DFT results

crystal  symmetry  system  measured  theory  remark  result
SrCa5S6  C2/m  As substituting for S (site 2 of 2), 1 in 24  -  DFT-HSE06  -  computed widest DOS gap near the Fermi level EF 1.635 eV; computed HOMO-LUMO energy gap ΔEHL 1.148 eV; M_tot per cell 1 μB; maximum local spin moment 0.569 μB
MgGeP2  I-42d  Be substituting for Mg, 1 in 10  undoped MgGeP2 (sphalerite, F-43m): band gap = 2.0 eV  DFT-HSE06  -  computed widest DOS gap near the Fermi level EF 2.119 eV; computed HOMO-LUMO energy gap ΔEHL 2.119 eV
trigonal Sn3PtS6Se2  P3m1  As substituting for Se (next to 3 Pt), sublattice concentration 1/6  -  HSE06+D3(BJ)  -  computed widest DOS gap near the Fermi level EF 0.309 eV; computed HOMO-LUMO energy gap ΔEHL 0.000 eV
orthorhombic ordered Mg0.5Zn0.5O  Pmm2  neutral O vacancy (site 2 of 6), 32-site supercell  Mg0.5Zn0.5O (alloy, P63mc): band gap = 4.5 eV (film)  DFT-HSE06  -  computed widest DOS gap near the Fermi level EF 2.960 eV; computed HOMO-LUMO energy gap ΔEHL 2.960 eV
monoclinic barium orthotitanate  -  Lu substituting for Ba (8-fold site), sublattice concentration 1/8  -  DFT-PBEsol  -  computed widest DOS gap near the Fermi level EF 2.800 eV; computed HOMO-LUMO energy gap ΔEHL 0.120 eV
orthorhombic lead tetroxide  Pbam  Pt substituting for Pb (site 2 of 2), sublattice concentration 1/12  Pb3O4 (P42/mbc): band gap = 2.1 eV (n-type)  rev-vdW-DF2  -  computed widest DOS gap near the Fermi level EF 0.349 eV; computed HOMO-LUMO energy gap ΔEHL 0.349 eV
orthorhombic Si4C3Ge  Pmc21  -  -  DD-r²SCANH  -  computed widest DOS gap near the Fermi level EF 1.436 eV; computed HOMO-LUMO energy gap ΔEHL 1.436 eV
trigonal zinc(II) oxide  P3m1  -  ZnO (P63mc): band gap = 3.2 eV (300 K)  AM05  -  computed widest DOS gap near the Fermi level EF 0.735 eV; computed HOMO-LUMO energy gap ΔEHL 0.735 eV
chalcopyrite zinc germanium arsenide  I-42d  Be substituting for Zn, sublattice concentration 1/8  undoped ZnGeAs2 (I-42d): band gap = 1.16 eV (thermal gap, extrapolated to 0 K, conductivity)  DFT-HSE06  -  computed widest DOS gap near the Fermi level EF 1.190 eV; computed HOMO-LUMO energy gap ΔEHL 1.190 eV
β-tellurium monoiodide  -  -  band gap = 0.78 eV (β, single crystal, thermal gap from conductivity, electrical conductivity vs temperature)  rVV10  -  computed widest DOS gap near the Fermi level EF 0.463 eV; computed HOMO-LUMO energy gap ΔEHL 0.463 eV
rhombohedral CrMoF6  R-3  neutral Mo-on-Cr antisite, 32-site supercell  -  DFT-HSE06  doubtful: the run may have ended in a false, metastable or unconverged electronic or spin state  computed widest DOS gap near the Fermi level EF 2.164 eV; computed HOMO-LUMO energy gap ΔEHL 2.164 eV; M_tot per cell 22 μB
scheelite-type BaMoO4  I41/a  Lu substituting for Mo, 1 in 4  undoped BaMoO4 (scheelite, I41/a): optical gap = 4.3 eV (powder, solid-state synthesis at 900 C, crystallite size 154 nm, UV-Vis absorption)  DFT-r2SCAN  -  computed widest DOS gap near the Fermi level EF 2.554 eV; computed HOMO-LUMO energy gap ΔEHL 0.468 eV
tetragonal Sr4GeS5  I4  -  -  evGW@r²SCAN  doubtful: the cell's symmetry or starting geometry may have kept it from a lower structure  computed widest DOS gap near the Fermi level EF 3.770 eV; computed HOMO-LUMO energy gap ΔEHL 3.770 eV
tetragonal MgGa2GeN4  I-42m  P substituting for N, sublattice concentration 1/20  -  DFT-PBEsol  doubtful: the cell isn't fully relaxed  computed widest DOS gap near the Fermi level EF 1.596 eV; computed HOMO-LUMO energy gap ΔEHL 1.596 eV
SiWO5  C2/c  -  -  HISS  -  computed widest DOS gap near the Fermi level EF 4.513 eV; computed HOMO-LUMO energy gap ΔEHL 4.513 eV
rhombohedral Nb2Sb12Te21  R-3  dopants far apart  -  DFT-HSE06  doubtful  computed widest DOS gap near the Fermi level EF 0.642 eV; computed HOMO-LUMO energy gap ΔEHL 0.642 eV